First-principles data

With r2SCAN, we obtain for tetragonal In3SbP2 (I-4m2) (-1.5% (110) biaxial strain) a calculated min. direct gap of 0.340 eV.

Calculations on alpha-KHF2 (I4/mcm) (+0.75% uniaxial strain along [110]) with HSE06+D3(BJ) yield a calculated min. direct gap of 9.351 eV.

Calculations on monoclinic LuGa2AlO6 (Cm) (under biaxial strain of +3% in the (001) plane, other dimensions fixed) with HSE06@PBE yield a calculated min. direct gap of 4.021 eV.

Calculations on tetragonal ordered Sn0.5Ge0.5O (P4/nmm) (uniaxial [110] strain of +1%) with optB88-vdW yield a calculated min. direct gap of 2.000 eV.

With PBEsol, we obtain for tetragonal ordered Hf0.25Zr0.75S2 (P-4m2) a calculated min. direct gap of 0.789 eV.

With HSE06, we obtain for trigonal MgZnPI (P3m1) (-0.8% (0001) biaxial strain) a calculated min. direct gap of 1.759 eV.

With HSE06, we obtain for stishovite (SiO2) (P42/mnm) a calculated min. direct gap of 7.099 eV. Experiment gives SiO2 (P42/mnm) an optical gap of 8.75 eV (single crystal, 290 K, optical absorption threshold).

With WC, we obtain for LiScBiNbO6 (Pm) a calculated min. direct gap of 2.849 eV.

Calculations on Cd3TeS2 (Cmc21) (+2.4% uniaxial strain along [100]) with HSE06@PBE yield a calculated min. direct gap of 1.701 eV.

With HSE06, we obtain for trigonal Hg2ZnS3 (P3m1) a calculated min. direct gap of 0.951 eV.

Calculations on cristobalite-like BAsO4 (uniaxial [110] strain of +1%) with PBE0@PBE yield a calculated min. direct gap of 7.487 eV.

With GLLB-SC, we obtain for tetragonal Li2MgZrO4 (I-4m2) (+1.6% strain along the [001] axis, no transverse cell relaxation) a calculated min. direct gap of 6.284 eV.

Calculations on tetragonal Na2SrGeS4 (I-42m) (uniaxial [001] strain of +3%) with PBEsol yield a calculated min. direct gap of 2.377 eV. Experiment gives unstrained Na2SrGeS4 (R3c) a band gap of 3.8 eV (powder, optical absorption edge).

Calculations on trigonal SiC (P3m1) (uniaxial [0001] strain of +1%) with RPBE yield a calculated min. direct gap of 2.915 eV. As measured, unstrained SiC (3C, F-43m) has a smallest direct gap of 5.8 eV (X5v-X1c critical point transition, assigned with band calculation, reflectivity).

With PBE, we obtain for monoclinic ordered Hf0.25Ti0.75O2 (C2/m) (+1.2% (001) biaxial strain) a calculated min. direct gap of 1.882 eV.

Calculations on orthorhombic LiInO2 (Pna2_1) (at p = 4 GPa) with PBE yield a calculated min. direct gap of 1.686 eV.

Calculations on trigonal Cs2PdC2 (P-3m1) with GW (G0W0 from LDA) yield a calculated min. direct gap of 2.352 eV.

Calculations on orthorhombic La2Ti2O7 (Cmc2_1) (sheared by +1.2% between the [010] and [100] axes) with HSE06 yield a calculated min. direct gap of 4.591 eV. Experiment gives unstrained La2Ti2O7 (monoclinic perovskite, P21) a band gap of 3.8 eV.

Calculations on monoclinic ordered In0.375Ga0.625Te0.125Se0.875 (Cm) (+2.4% (100) biaxial strain) with PBE+D3(BJ) (remark: doubtful: the gap is so narrow that the bands may be crossed or inverted) yield a calculated min. direct gap of 0.080 eV.

Calculations on TeSe5 (C2) with PBEsol (remark: doubtful: the gap is so narrow that the bands may be crossed or inverted) yield a calculated min. direct gap of 0.163 eV.

Calculations on orthorhombic Ta2O5 (Cmmm) (+1% (100) biaxial strain) with GW (G0W0 from PBE) yield a calculated min. direct gap of 3.974 eV. As measured, unstrained Ta2O5 (Amm2) has a band gap of 4.0 eV (powder, diffuse reflectance).

Calculations on rutile GeO2 with PBE yield a calculated min. direct gap of 1.590 eV. As measured, it has a band gap of 4.68 eV (rutile).

With HSE06@PBE, we obtain for diamond (C) (under biaxial strain of +2% in the (001) plane, other dimensions fixed) a calculated min. direct gap of 6.454 eV. Experimentally, unstrained C (Fd-3m) has a smallest direct gap of 7.3 eV (ultraviolet reflectance with Kramers-Kronig analysis).

With GFN1-xTB (tight binding), we obtain for a two-dimensional structure of ZrPtS4 (uniaxially strained by +1.6% along a shortest lattice vector) a calculated min. direct gap of 0.894 eV.

With HSE06@PBE, we obtain for tetragonal KLi2BN2 (I4/mmm) (under biaxial strain of +1.5% in the (110) plane, other dimensions fixed) a calculated min. direct gap of 5.165 eV.

Calculations on Ga2AlN3 (P3m1) (+1.5% biaxial strain in the (0001) plane) with PBE yield a calculated min. direct gap of 2.207 eV. As measured, Ga2AlN3 (alloy, P63mc) has a band gap of 4.09 eV (film, photoluminescence peak).

Calculations on trigonal Al5InN6 (P-3m1) (sheared by +3.6% between the [1-100] and [0001] axes) with r²SCANh yield a calculated min. direct gap of 4.822 eV.

With HSE06, we obtain for a two-dimensional structure of ordered Hf0.5Zr0.5Se0.75S1.25 (under an in-plane biaxial strain of +3%) a calculated min. direct gap of 1.902 eV.

With HSE06@PBE, we obtain for YLuSe2F2 (R-3m) (+1.6% biaxial strain in the (0001) plane, other dimensions held) a calculated min. direct gap of 3.958 eV.

Calculations on CaZrO3 (P4mm) with PBE yield a calculated min. direct gap of 3.994 eV.

With SCAN, we obtain for WSe3 (P-421m) a calculated min. direct gap of 1.074 eV.

With HSE06, we obtain for orthorhombic ZnSnO2 (Imma) a calculated min. direct gap of 2.693 eV.